Relaxed structures from a DFT study of interstitial Au in Sc2O3 (Ia-3)

They can include metastable forms and reference structures, such as a clean host or a free molecule. Learned potentials proposed many of the starting structures, and made any amorphous part.

A periodic cell (AuO96Sc64, charge +4, atomic moments summing to 0.9 μB), relaxed in r2SCAN:
161
Lattice="-9.8336 -9.8336 0 -9.8336 0 -9.8336 0 -9.8336 -9.8336" pbc="T T T"
O -11.265 -11.157 -18.701
Au -18.46 -18.456 -18.396
O -13.807 -13.36 -18.369
O -16.037 -15.686 -18.314
Sc -12.635 -14.761 -17.194
Sc -11.995 -9.857 -17.169
Sc -14.76 -12.295 -16.861
Sc -10.047 -7.223 -16.658
O -8.561 -8.878 -16.359
O -15.678 -18.308 -16.05
O -16.037 -13.838 -16.149
O -13.475 -10.785 -16.139
O -13.818 -16.154 -16.038
O -10.782 -11.217 -16.041
O -18.337 -16.055 -15.689
O -13.359 -13.47 -15.69
O -11.25 -8.526 -15.659
Sc -12.288 -16.867 -14.758
Sc -17.194 -12.649 -14.755
Sc -14.731 -14.746 -14.74
Sc -12.311 -11.963 -14.739
Sc -9.88 -9.878 -14.712
Sc -7.336 -7.697 -14.738
Sc -9.835 -4.876 -14.698
O -13.361 -18.376 -13.814
O -16.155 -16.042 -13.834
O -11.229 -13.465 -13.807
O -8.45 -11.126 -13.843
O -13.363 -8.552 -13.812
O -8.882 -8.443 -13.551
O -10.774 -16.148 -13.461
O -15.685 -13.367 -13.466
O -13.804 -11.233 -13.464
O -10.776 -6.312 -13.458
O -13.466 -15.699 -13.359
O -18.371 -13.815 -13.354
O -8.547 -13.819 -13.354
O -11.115 -10.774 -13.364
O -6.205 -8.893 -13.369
Sc -14.761 -17.204 -12.642
Sc -9.824 -12.304 -12.644
Sc -16.857 -14.761 -12.291
Sc -11.961 -14.742 -12.311
Sc -12.633 -9.831 -12.297
Sc -7.717 -9.847 -12.3
Sc -2.861 -9.843 -12.326
Sc -11.938 -4.921 -12.277
Sc -9.872 -17.164 -11.963
Sc -14.724 -12.314 -11.962
Sc -9.827 -7.381 -11.957
Sc -4.921 -12.291 -11.939
O -11.178 -18.701 -11.284
O -8.507 -15.71 -11.231
O -13.458 -13.817 -11.228
O -18.709 -11.271 -11.162
O -16.023 -10.78 -11.225
O -6.204 -10.782 -11.227
O -11.116 -8.894 -11.237
O -8.545 -5.855 -11.231
O -10.756 -13.376 -11.118
O -8.887 -11.246 -11.131
O -13.814 -8.451 -11.124
O -4.012 -8.445 -11.128
O -5.86 -6.308 -11.131
O -10.769 -3.495 -11.111
O -11.23 -16.039 -10.774
O -16.141 -13.466 -10.781
O -6.306 -13.47 -10.77
O -13.336 -11.133 -10.782
O -3.5 -11.118 -10.767
O -8.437 -8.556 -10.808
O -11.212 -6.199 -10.769
Sc -7.183 -16.696 -9.978
Sc -9.867 -14.727 -9.881
Sc -17.151 -11.973 -9.875
Sc -14.683 -9.868 -9.87
Sc -2.546 -7.689 -9.878
Sc -12.287 -12.654 -9.828
Sc -7.379 -11.968 -9.832
Sc -9.829 -9.85 -9.84
Sc -4.939 -9.847 -9.826
Sc -12.269 -7.725 -9.837
Sc -7.382 -7.036 -9.839
Sc -14.7 -4.872 -9.832
Sc -9.822 -4.916 -9.843
Sc -4.928 -4.929 -9.839
Sc -12.326 -2.847 -9.835
O -8.437 -13.565 -8.881
O -11.226 -11.146 -8.887
O -6.322 -8.557 -8.887
O -16.143 -8.544 -8.937
O -13.346 -6.204 -8.892
O -3.544 -6.206 -8.899
O -8.451 -3.54 -8.867
O -8.896 -6.289 -8.55
O -8.862 -16.396 -8.549
O -13.809 -13.362 -8.549
O -15.664 -11.259 -8.534
O -5.862 -11.242 -8.546
O -10.769 -8.455 -8.55
O -1.017 -8.435 -8.524
O -8.523 -0.805 -8.512
O -11.117 -13.864 -8.45
O -8.551 -10.818 -8.44
O -13.48 -8.898 -8.439
O -3.616 -8.885 -8.445
O -6.215 -5.854 -8.448
O -11.119 -3.986 -8.425
Sc -9.838 -12.313 -7.715
Sc -14.702 -7.352 -7.723
Sc -4.948 -7.378 -7.716
Sc -9.888 -2.521 -7.687
Sc -11.932 -9.846 -7.375
Sc -7.043 -9.848 -7.371
Sc -7.725 -4.925 -7.372
Sc -2.855 -4.907 -7.385
Sc -7.693 -14.748 -7.327
Sc -16.6 -9.977 -7.262
Sc -9.831 -7.381 -7.031
Sc -4.868 -2.519 -6.998
O -13.458 -10.778 -6.309
O -8.553 -8.901 -6.283
O -11.122 -5.864 -6.304
O -6.21 -3.989 -6.305
O -8.882 -13.373 -6.199
O -10.762 -11.236 -6.19
O -5.865 -8.451 -6.197
O -3.998 -6.312 -6.204
O -1.363 -5.759 -6.236
O -8.908 -3.527 -6.199
O -6.309 -11.137 -5.857
O -11.226 -8.553 -5.85
O -8.44 -6.21 -5.854
O -3.521 -3.635 -5.843
O -6.255 -1.34 -5.785
Sc -12.285 -11.945 -4.917
Sc -9.844 -9.83 -4.911
Sc -4.928 -9.845 -4.922
Sc -7.375 -7.727 -4.917
Sc -2.525 -6.999 -4.859
Sc -9.837 -4.929 -4.923
Sc -4.928 -4.925 -4.916
Sc -7.384 -2.843 -4.902
Sc -4.87 -0.006 -4.875
O -8.426 -11.128 -3.986
O -6.309 -6.214 -3.981
O -1.4 -3.628 -3.966
O -5.851 -3.521 -3.628
O -3.977 -1.404 -3.626
O -11.117 -10.775 -3.491
O -6.203 -8.908 -3.518
O -8.867 -8.463 -3.531
O -3.633 -5.846 -3.51
Sc -9.84 -12.33 -2.848
Sc -4.897 -7.391 -2.838
Sc -7.685 -9.9 -2.522
Sc -7.002 -4.881 -2.504
O -3.621 -3.971 -1.394
O -5.755 -6.251 -1.343
O -8.538 -8.562 -0.762
Sc -0.317 -0.291 -0.317

A periodic cell (AuO48Sc32, atomic moments summing to 0.9 μB), relaxed in r2SCAN with forces of up to 0.14 eV/Å left:
81
Lattice="0 0 -9.8336 0 9.8336 0 9.8336 0 0" pbc="T T T"
Sc 2.464 2.789 -9.831
Sc 0.072 4.943 -9.819
Sc 7.392 7.027 -9.829
Sc 0.024 9.781 -9.827
Sc 4.901 9.763 -9.808
Sc 7.517 2.021 -9.567
O 3.519 1.261 -8.884
O 1.443 6.201 -8.869
O 8.449 8.533 -8.872
O 6.354 3.582 -8.828
O 5.871 6.269 -8.588
O 0.989 3.521 -8.52
O 3.671 3.963 -8.482
O 3.956 8.39 -8.549
O 6.223 0.892 -8.411
O 9.015 1.301 -8.444
O 8.575 5.866 -8.435
O 1.302 8.86 -8.446
Sc 4.915 2.443 -7.725
Sc 0.022 7.364 -7.712
Sc 2.155 4.908 -7.4
Sc 7.045 4.922 -7.379
Sc 2.798 9.812 -7.388
Sc 7.759 9.792 -7.325
Sc 4.927 7.349 -7.069
Sc 0.029 2.471 -6.997
O 3.634 5.88 -6.358
O 1.282 0.922 -6.305
O 8.561 3.978 -6.303
O 6.208 8.883 -6.331
O 3.957 1.385 -6.219
O 5.847 3.515 -6.227
O 0.974 6.305 -6.217
O 8.914 8.447 -6.196
O 1.414 3.627 -5.868
O 6.316 6.23 -5.903
O 3.531 8.533 -5.89
O 8.436 1.304 -5.822
Sc 2.409 2.075 -4.958
Sc 4.894 4.932 -4.986
Sc 4.912 9.812 -4.97
Sc 9.812 0.026 -4.893
Sc 7.36 2.858 -4.918
Sc 0.053 4.923 -4.939
Sc 2.473 7.04 -4.938
Sc 7.364 7.755 -4.944
O 8.535 6.308 -4.098
O 6.219 1.33 -4.041
O 3.492 3.613 -4.028
O 1.389 8.554 -3.994
O 6.306 4.269 -3.754
O 3.97 6.316 -3.658
O 3.527 0.819 -3.617
O 0.906 1.4 -3.613
O 8.958 3.617 -3.587
O 5.857 8.448 -3.643
O 1.304 5.879 -3.533
O 8.533 8.929 -3.519
Sc 4.652 2.321 -2.901
Sc 0.042 7.426 -2.84
Sc 7.815 5.186 -2.598
Sc 2.811 4.92 -2.476
Sc 2.081 9.807 -2.446
Sc 6.978 9.832 -2.444
Sc 0.003 2.476 -2.058
Sc 4.915 7.37 -2.129
Au 6.755 3.079 -1.833
O 5.561 1.158 -1.391
O 1.313 3.989 -1.403
O 6.253 5.923 -1.434
O 3.605 8.846 -1.398
O 8.505 0.876 -1.3
O 3.913 3.482 -1.337
O 8.943 6.343 -1.304
O 0.952 8.42 -1.289
O 3.565 6.164 -0.953
O 1.387 1.274 -0.939
O 6.319 8.524 -0.93
O 8.675 3.529 -0.644
Sc 4.996 4.838 -0.079
Sc 2.486 7.681 -0.009

A periodic cell (AuO48Sc32, charge +5), relaxed in HSE06 with forces of up to 0.14 eV/Å left:
81
Lattice="0 0 -9.8336 0 9.8336 0 9.8336 0 0" pbc="T T T"
O 3.523 1.293 -8.896
O 6.279 3.636 -8.934
O 1.413 6.197 -8.887
O 8.268 8.518 -8.729
O 8.888 1.412 -8.552
O 3.922 8.435 -8.562
O 0.949 3.529 -8.545
O 3.637 4.001 -8.47
O 6.022 6.481 -8.518
O 1.279 8.934 -8.47
O 6.188 0.993 -8.436
O 8.519 6.019 -8.266
Sc 4.855 2.455 -7.734
Sc 0.3 7.378 -7.702
Sc 2.793 0.05 -7.382
Sc 7.702 0.298 -7.371
Sc 7.047 4.615 -7.378
Sc 2.124 4.864 -7.367
Au 7.375 7.376 -7.376
Sc 0.061 2.46 -7.015
Sc 4.615 7.371 -7.048
O 6.23 8.728 -6.483
O 1.28 0.913 -6.278
O 8.562 3.921 -6.313
O 3.637 5.814 -6.28
O 3.967 1.386 -6.204
O 5.862 3.502 -6.197
O 0.993 6.313 -6.187
O 8.728 8.266 -6.23
O 6.482 6.23 -6.021
O 1.393 3.621 -5.853
O 3.502 8.551 -5.862
O 8.47 1.278 -5.815
Sc 2.451 2.113 -4.916
Sc 7.383 2.791 -4.865
Sc 4.848 4.825 -4.87
Sc 0.015 4.9 -4.901
Sc 2.455 7.014 -4.855
Sc 4.827 0.045 -4.849
Sc 0.046 0.067 -4.825
Sc 7.371 7.701 -4.616
O 6.279 1.279 -4.002
O 3.53 3.617 -3.974
O 1.387 8.544 -3.966
O 8.436 6.186 -3.922
O 0.941 1.385 -3.617
O 8.896 3.522 -3.622
O 4.002 6.279 -3.637
O 5.815 8.47 -3.636
O 3.617 0.94 -3.53
O 6.205 3.966 -3.529
O 1.294 5.853 -3.522
O 8.553 8.886 -3.502
Sc 4.916 2.45 -2.803
Sc 0.051 7.366 -2.792
Sc 7.016 0.06 -2.455
Sc 2.802 4.916 -2.465
Sc 7.734 4.854 -2.46
Sc 2.114 9.832 -2.451
Sc 0 2.465 -2.113
Sc 4.865 7.382 -2.123
O 8.545 0.948 -1.387
O 1.299 3.974 -1.385
O 6.197 5.862 -1.412
O 3.622 8.896 -1.393
O 5.853 1.393 -1.294
O 3.975 3.53 -1.299
O 8.934 6.279 -1.279
O 0.914 8.47 -1.279
O 6.314 8.562 -0.994
O 1.386 1.298 -0.942
O 8.471 3.635 -0.914
O 3.529 6.203 -0.949
Sc 7.378 7.048 -0.299
Sc 7.367 2.122 -0.05
Sc 4.87 4.848 -0.09
Sc 0.089 4.869 -0.067
Sc 2.461 7.733 -0.06
Sc 4.901 0.014 -0.015
Sc 0.068 0.09 -0.046
Sc 2.466 2.802 0.001

A periodic cell (AuO48Sc32, charge +4, net moment 1 μB), relaxed in HSE06 with forces of up to 0.21 eV/Å left:
81
Lattice="0 0 -9.8336 0 9.8336 0 9.8336 0 0" pbc="T T T"
O 3.515 1.302 -8.923
O 6.298 3.639 -8.894
O 1.387 6.213 -8.865
O 8.424 8.493 -8.871
Au 1.216 1.215 -8.569
O 6.209 0.959 -8.453
O 8.838 1.393 -8.521
O 0.985 3.249 -8.546
O 3.623 4.003 -8.496
O 5.88 6.307 -8.537
O 3.999 8.416 -8.534
O 1.314 9.059 -8.528
O 8.564 5.81 -8.439
Sc 4.943 2.489 -7.713
Sc 9.785 7.3 -7.686
Sc 6.997 4.926 -7.37
Sc 2.147 4.931 -7.33
Sc 3.062 9.701 -7.267
Sc 7.694 9.809 -7.339
Sc 4.965 7.323 -7.006
Sc 9.633 2.617 -6.825
O 1.276 0.977 -6.557
O 3.624 5.833 -6.31
O 6.21 8.888 -6.303
O 3.983 1.355 -6.207
O 5.837 3.528 -6.208
O 8.474 4.067 -6.22
O 0.947 6.302 -6.201
O 8.897 8.454 -6.202
O 6.306 6.206 -5.852
O 8.437 1.315 -5.818
O 1.33 3.625 -5.849
O 3.596 8.495 -5.804
Sc 2.5 2.154 -4.902
Sc 7.317 2.837 -4.865
Sc 4.928 4.924 -4.913
Sc 9.832 4.958 -4.869
Sc 2.47 7.007 -4.915
Sc 7.369 7.709 -4.91
Sc 4.96 9.83 -4.878
Sc 9.777 9.802 -4.872
O 6.295 1.301 -3.975
O 3.523 3.627 -4.002
O 8.443 6.216 -3.958
O 1.4 8.555 -4.018
O 0.974 1.38 -3.618
O 8.89 3.538 -3.612
O 3.985 6.309 -3.634
O 5.876 8.447 -3.629
O 3.629 0.946 -3.535
O 6.202 3.986 -3.523
O 1.303 5.87 -3.531
O 8.557 8.902 -3.516
Sc 0.004 7.34 -2.856
Sc 4.928 2.462 -2.833
Sc 6.983 0.009 -2.498
Sc 7.71 4.932 -2.464
Sc 2.834 4.96 -2.503
Sc 2.153 9.778 -2.539
Sc 9.803 2.511 -2.132
Sc 4.94 7.374 -2.132
O 8.497 0.971 -1.451
O 4.069 3.609 -1.354
O 1.334 3.974 -1.39
O 6.221 5.88 -1.39
O 3.637 8.892 -1.396
O 5.83 1.393 -1.297
O 8.915 6.32 -1.281
O 0.957 8.408 -1.349
O 3.539 6.223 -0.953
O 8.461 3.644 -0.942
O 6.346 8.553 -0.944
O 1.291 1.281 -0.744
Sc 9.527 9.545 -0.319
Sc 2.653 2.979 -0.144
Sc 9.814 4.959 -0.061
Sc 7.312 2.157 -0.043
Sc 4.961 4.971 -0.006
Sc 7.35 6.988 0.001
Sc 2.514 7.701 -0.048
Sc 4.965 9.804 -0.035

A periodic cell (AuO48Sc32, charge +3), relaxed in HSE06 with forces of up to 0.22 eV/Å left:
81
Lattice="0 0 -9.8336 0 9.8336 0 9.8336 0 0" pbc="T T T"
O 3.671 1.34 -8.989
O 6.293 3.647 -8.893
O 1.39 6.204 -8.865
O 8.433 8.507 -8.875
O 4.008 8.411 -8.55
Au 1.208 1.178 -8.522
O 8.677 1.487 -8.491
O 0.998 3.24 -8.536
O 3.624 4.016 -8.491
O 5.883 6.312 -8.539
O 1.332 9.024 -8.492
O 6.173 0.92 -8.445
O 8.569 5.815 -8.437
Sc 4.949 2.468 -7.74
Sc 9.795 7.316 -7.688
Sc 7.691 0.023 -7.368
Sc 6.992 4.926 -7.369
Sc 2.139 4.911 -7.333
Sc 3.093 9.733 -7.314
Sc 4.963 7.331 -7.008
Sc 9.591 2.599 -6.868
O 1.271 0.956 -6.516
O 3.62 5.834 -6.31
O 6.204 8.892 -6.303
O 3.982 1.369 -6.212
O 5.843 3.534 -6.202
O 8.469 4.07 -6.219
O 0.944 6.3 -6.2
O 8.899 8.459 -6.208
O 1.318 3.618 -5.853
O 6.302 6.209 -5.853
O 8.435 1.318 -5.792
O 3.583 8.506 -5.828
Sc 2.483 2.146 -4.914
Sc 7.315 2.841 -4.861
Sc 0 4.948 -4.872
Sc 4.921 4.919 -4.917
Sc 2.471 7.011 -4.918
Sc 7.371 7.721 -4.923
Sc 4.95 9.829 -4.886
Sc 9.787 9.807 -4.886
O 6.285 1.302 -3.987
O 3.515 3.623 -4.005
O 8.441 6.217 -3.961
O 1.402 8.552 -4.007
O 0.973 1.381 -3.609
O 8.893 3.537 -3.604
O 3.984 6.308 -3.634
O 5.87 8.449 -3.636
O 3.621 0.944 -3.536
O 6.199 3.988 -3.519
O 1.302 5.867 -3.529
O 8.557 8.899 -3.527
Sc 0.002 7.342 -2.853
Sc 4.926 2.458 -2.831
Sc 6.987 0.01 -2.501
Sc 2.833 4.948 -2.493
Sc 7.716 4.928 -2.459
Sc 2.145 9.782 -2.52
Sc 9.813 2.507 -2.118
Sc 4.942 7.376 -2.131
O 8.507 0.971 -1.459
O 1.342 3.957 -1.383
O 6.223 5.876 -1.388
O 3.63 8.879 -1.407
O 5.846 1.385 -1.323
O 4.065 3.604 -1.35
O 8.921 6.308 -1.28
O 0.942 8.41 -1.337
O 3.538 6.221 -0.953
O 6.366 8.543 -0.966
O 8.466 3.647 -0.941
O 1.303 1.254 -0.722
Sc 9.535 9.584 -0.302
Sc 2.67 2.924 -0.106
Sc 9.826 4.941 -0.053
Sc 4.972 0.001 -0.039
Sc 7.321 2.156 -0.011
Sc 4.954 4.969 -0.006
Sc 7.358 6.993 -0.003
Sc 2.511 7.703 -0.044

A periodic cell (AuO48Sc32, charge +2, net moment 1 μB), relaxed in HSE06 with forces of up to 0.12 eV/Å left:
81
Lattice="0 0 -9.8336 0 9.8336 0 9.8336 0 0" pbc="T T T"
Sc 7.481 1.964 -9.765
O 3.524 1.259 -8.918
O 6.329 3.583 -8.884
Au 4.391 5.452 -8.927
O 1.354 6.182 -8.921
O 8.473 8.535 -8.918
O 0.837 3.509 -8.576
O 8.935 1.31 -8.52
O 8.533 5.848 -8.479
O 6.008 6.591 -8.525
O 3.975 8.456 -8.544
O 1.296 8.861 -8.458
O 6.22 0.899 -8.448
O 3.431 3.775 -8.356
Sc 4.917 2.389 -7.706
Sc 9.825 7.362 -7.745
Sc 1.982 4.886 -7.364
Sc 7.057 4.932 -7.355
Sc 2.794 9.82 -7.397
Sc 7.739 9.786 -7.365
Sc 9.806 2.432 -7.027
Sc 4.925 7.453 -6.962
O 1.27 0.921 -6.326
O 8.517 3.971 -6.32
O 3.623 5.816 -6.342
O 6.212 8.903 -6.284
O 3.967 1.359 -6.225
O 5.853 3.518 -6.178
O 0.93 6.293 -6.222
O 8.886 8.432 -6.223
O 8.419 1.285 -5.853
O 1.342 3.594 -5.877
O 3.516 8.524 -5.864
O 6.293 6.197 -5.846
Sc 2.41 2.073 -4.968
Sc 0.014 4.906 -4.956
Sc 7.37 2.778 -4.923
Sc 4.893 4.91 -4.92
Sc 2.45 7.003 -4.928
Sc 7.376 7.737 -4.922
Sc 4.896 9.79 -4.937
Sc 9.825 9.817 -4.936
O 8.5 6.239 -4.061
O 6.264 1.266 -4.007
O 3.5 3.589 -4.032
O 1.384 8.525 -4.004
O 8.891 3.531 -3.667
O 3.567 0.863 -3.596
O 0.909 1.374 -3.64
O 1.294 5.831 -3.553
O 3.96 6.277 -3.618
O 5.852 8.432 -3.633
O 8.533 8.901 -3.533
O 6.157 3.944 -3.316
Sc 4.802 2.317 -2.965
Sc 0.037 7.389 -2.848
Sc 7.868 5.001 -2.602
Sc 7.034 0.012 -2.49
Sc 2.777 4.872 -2.488
Sc 2.087 9.802 -2.475
Sc 9.803 2.42 -2.151
Sc 4.93 7.378 -2.12
O 6.304 5.885 -1.477
O 8.551 0.914 -1.376
O 3.93 3.432 -1.38
O 1.225 3.937 -1.417
O 8.946 6.297 -1.35
O 3.628 8.88 -1.399
O 5.875 1.592 -1.283
O 0.955 8.426 -1.31
O 1.371 1.264 -0.971
O 8.21 3.641 -0.988
Sc 5.801 4.021 -0.958
O 3.511 6.188 -0.954
O 6.315 8.599 -0.982
Sc 7.442 7.081 -0.074
Sc 2.395 2.761 -0.034
Sc 9.797 4.908 -0.015
Sc 2.442 7.729 0.001
Sc 0.037 9.79 -0.011
Sc 4.897 9.829 -0.003

A periodic cell (AuO48Sc32, charge +1), relaxed in HSE06 with forces of up to 0.10 eV/Å left:
81
Lattice="0 0 -9.8336 0 9.8336 0 9.8336 0 0" pbc="T T T"
O 6.33 3.597 -9.002
O 3.531 1.238 -8.937
O 1.391 6.163 -8.924
O 8.486 8.537 -8.93
O 8.906 1.337 -8.565
O 0.831 3.504 -8.566
O 6.223 0.905 -8.474
O 8.561 5.845 -8.49
O 6.047 6.599 -8.493
O 3.986 8.434 -8.544
O 1.318 8.843 -8.488
Au 4.437 5.391 -8.406
O 3.393 3.702 -8.227
Sc 0.007 7.365 -7.764
Sc 4.935 2.374 -7.719
Sc 7.057 4.943 -7.392
Sc 2.798 9.812 -7.419
Sc 7.75 9.813 -7.403
Sc 1.921 4.868 -7.333
Sc 9.789 2.421 -7.04
Sc 4.956 7.519 -6.929
O 1.276 0.917 -6.346
O 8.513 3.978 -6.335
O 3.545 5.83 -6.26
O 6.232 8.942 -6.284
O 3.977 1.355 -6.235
O 5.868 3.512 -6.225
O 0.882 6.289 -6.219
O 8.893 8.436 -6.243
O 8.426 1.284 -5.874
O 6.287 6.21 -5.851
O 3.524 8.547 -5.856
O 1.307 3.581 -5.847
Sc 2.431 2.075 -4.964
Sc 7.362 2.79 -4.945
Sc 4.895 4.906 -4.925
Sc 9.807 4.902 -4.942
Sc 2.442 7.009 -4.93
Sc 7.392 7.73 -4.924
Sc -0.001 9.817 -4.944
Sc 4.907 9.829 -4.924
O 6.291 1.28 -4.016
O 3.512 3.589 -4.033
O 8.466 6.21 -4.025
O 1.382 8.532 -4.002
O 0.934 1.364 -3.651
O 8.883 3.504 -3.675
O 3.964 6.29 -3.67
O 5.859 8.444 -3.661
O 3.599 0.888 -3.573
O 1.279 5.837 -3.56
O 8.546 8.883 -3.552
O 6.16 3.965 -3.427
Sc 4.876 2.354 -2.907
Sc 0.021 7.377 -2.841
Sc 7.825 4.921 -2.551
Sc 2.756 4.879 -2.519
Sc 2.1 9.798 -2.478
Sc 7.031 9.827 -2.489
Sc 4.911 7.383 -2.164
Sc 9.823 2.423 -2.146
O 6.34 5.956 -1.537
O 8.559 0.905 -1.416
O 3.876 3.363 -1.376
O 1.263 3.936 -1.415
O 3.63 8.85 -1.407
O 5.862 1.41 -1.327
O 8.95 6.288 -1.342
O 0.974 8.405 -1.313
O 3.619 6.094 -1.065
O 1.378 1.258 -0.968
O 8.403 3.609 -1.002
O 6.323 8.566 -0.99
Sc 5.301 4.53 -0.713
Sc 7.451 7.086 -0.074
Sc 7.42 2.035 -0.031
Sc 2.385 2.747 -0.006
Sc 9.814 4.892 -0.039
Sc 2.503 7.647 -0.023
Sc 0.037 9.793 -0.027
Sc 4.918 9.809 -0.028

A periodic cell (AuO48Sc32, net moment 1 μB), relaxed in HSE06 with forces of up to 0.11 eV/Å left:
81
Lattice="0 0 -9.8336 0 9.8336 0 9.8336 0 0" pbc="T T T"
Sc 4.938 9.809 -9.811
O 6.214 3.522 -9.009
O 8.537 8.499 -8.953
O 3.534 1.283 -8.907
O 1.413 6.234 -8.936
O 8.438 5.574 -8.677
O 8.895 1.385 -8.558
O 0.951 3.526 -8.572
O 3.61 3.956 -8.454
O 5.797 6.212 -8.499
O 4.01 8.44 -8.528
O 1.394 9.008 -8.537
O 6.22 0.905 -8.441
Sc 4.873 2.408 -7.761
Sc 0.271 7.525 -7.806
Sc 6.946 4.645 -7.527
Sc 2.836 0.027 -7.363
Sc 7.778 0.01 -7.356
Sc 2.104 4.915 -7.391
Sc 0.003 2.466 -7.042
Sc 4.904 7.354 -6.97
Au 7.994 6.756 -6.752
O 1.317 0.993 -6.311
O 8.497 3.912 -6.346
O 3.597 5.845 -6.313
O 1.003 6.346 -6.252
O 9.18 8.681 -6.314
O 3.965 1.407 -6.21
O 5.814 3.505 -6.235
O 6.25 8.952 -6.212
O 1.352 3.665 -5.873
O 3.53 8.559 -5.856
O 8.438 1.317 -5.846
O 6.069 6.312 -5.571
Sc 9.762 4.987 -4.987
Sc 0.014 0.065 -4.901
Sc 4.895 0.051 -4.909
Sc 2.43 2.147 -4.921
Sc 7.359 2.81 -4.917
Sc 4.85 4.901 -4.903
Sc 2.45 7.041 -4.912
Sc 7.221 7.801 -4.644
O 6.297 1.306 -3.957
O 3.485 3.631 -3.959
O 1.39 8.57 -3.965
O 8.402 6.251 -3.911
O 8.876 3.563 -3.666
O 0.955 1.432 -3.631
O 1.25 5.873 -3.565
O 3.923 6.31 -3.598
O 3.613 0.971 -3.532
O 6.178 3.966 -3.527
O 5.74 8.537 -3.523
O 8.514 8.934 -3.506
Sc 4.897 2.469 -2.8
Sc 9.832 7.389 -2.812
Sc 2.115 0.021 -2.471
Sc 2.767 4.92 -2.485
Sc 7.709 4.911 -2.465
Sc 6.988 0.043 -2.407
Sc 9.827 2.485 -2.147
Sc 4.889 7.363 -2.079
O 8.539 0.949 -1.407
O 1.284 3.96 -1.431
O 6.191 5.855 -1.386
O 3.632 8.907 -1.384
O 5.841 1.383 -1.282
O 3.945 3.533 -1.303
O 8.903 6.311 -1.317
O 0.959 8.452 -1.307
O 1.383 1.302 -0.971
O 8.438 3.598 -0.991
O 3.509 6.209 -0.95
O 6.309 8.528 -0.906
Sc 0.007 0.02 -0.05
Sc 0.013 4.902 -0.065
Sc 7.387 2.078 -0.026
Sc 2.445 2.799 -0.021
Sc 4.867 4.909 -0.02
Sc 7.394 6.971 -0.011
Sc 2.508 7.762 -0.044

A periodic cell (AuO48Sc32, charge -1), relaxed in HSE06 with forces of up to 0.17 eV/Å left:
81
Lattice="0 0 -9.8336 0 9.8336 0 9.8336 0 0" pbc="T T T"
Sc 9.647 4.785 -9.667
Sc 7.771 2.129 -9.594
Sc 4.656 5.36 -9.65
O 3.488 1.271 -8.884
O 1.367 6.197 -8.86
O 8.416 8.568 -8.913
O 3.968 8.383 -8.572
O 1.048 3.512 -8.52
O 5.89 6.337 -8.477
O 1.294 8.871 -8.465
O 6.271 0.989 -8.439
O 9.128 1.149 -8.43
O 8.323 3.546 -8.373
O 3.614 4.05 -8.424
O 8.527 6.052 -8.392
Sc 4.843 2.429 -7.714
Sc 0.002 7.403 -7.707
Sc 2.754 0.003 -7.382
Sc 7.159 4.892 -7.398
Sc 7.744 9.82 -7.357
Sc 2.062 4.935 -7.349
Sc 9.658 2.62 -7.083
Sc 4.912 7.411 -6.977
O 1.271 0.918 -6.302
O 5.853 3.559 -6.339
O 3.598 5.904 -6.335
O 6.187 8.917 -6.304
O 3.937 1.399 -6.241
O 0.916 6.339 -6.174
O 8.867 8.466 -6.188
O 8.461 4.17 -6.042
O 8.402 1.363 -5.86
O 1.281 3.651 -5.859
O 3.5 8.563 -5.867
O 6.275 6.253 -5.818
Sc 2.358 2.111 -4.988
Sc 4.886 4.955 -4.978
Sc 4.891 0.021 -4.949
Sc 9.798 0.046 -4.928
Sc 7.347 2.869 -4.898
Sc 2.413 7.06 -4.917
Sc 7.351 7.742 -4.896
Sc 9.799 4.951 -4.831
O 3.461 3.653 -4.121
O 6.249 1.319 -4.046
O 1.34 8.568 -3.983
O 8.384 6.244 -3.904
O 3.936 6.323 -3.669
O 3.539 0.927 -3.628
O 0.896 1.414 -3.648
O 8.847 3.544 -3.595
O 6.132 4.007 -3.57
O 5.817 8.488 -3.642
O 1.244 5.92 -3.5
O 8.505 8.93 -3.517
Sc 4.792 2.448 -2.975
Sc 9.764 7.383 -2.783
Sc 2.074 0.02 -2.488
Sc 6.972 0.046 -2.453
Sc 2.718 4.915 -2.501
Sc 7.63 4.924 -2.406
Sc 4.86 7.431 -2.171
Sc 9.818 2.493 -2.131
O 5.588 1.232 -1.498
O 3.703 3.451 -1.497
O 1.194 4.002 -1.36
O 6.083 5.985 -1.379
O 3.574 8.917 -1.397
O 8.522 0.943 -1.335
O 0.915 8.429 -1.312
O 8.812 6.291 -1.247
O 8.452 3.605 -1.062
O 1.368 1.283 -0.968
O 3.377 6.272 -1.042
O 6.279 8.583 -0.946
Au 5.658 3.204 -0.364
Sc 4.901 0.005 -0.021
Sc 2.406 2.81 -0.032
Sc 7.361 7.079 -0.009
Sc 2.38 7.746 -0.015
Sc 0.006 9.77 -0.025
